{"formula": "Ba1 In2 O4", "sg": "P2₁/m", "xc": "MACE-MPA-0 (machine-learned potential)", "volume [Å³ per atom]": 16.3, "lab value": "Ba1 In2 O4 (P21/c): volume 14.68 Å³/atom (diffraction)"}
{"formula": "Ba1 Zn3", "sg": "P4/mmm", "xc": "PBEsol", "volume [Å³ per atom]": 21.5}
{"formula": "Ag1 Ga1 Si5", "sg": "P4/mmm", "xc": "N12", "volume [Å³ per atom]": 15.7}
{"formula": "Al4 Co6 Nb1 Ta1", "sg": "I4/mmm", "xc": "optB88-vdW", "volume [Å³ per atom]": 12.4}